ideal β-cristobalite GeO2 (Fd-3m, #227) | DFT-LDA | mean atomic volume 20.9 Å³ per atom; vs expt.: GeO2 (P42/mnm): volume 9.22 Å³/atom (diffraction)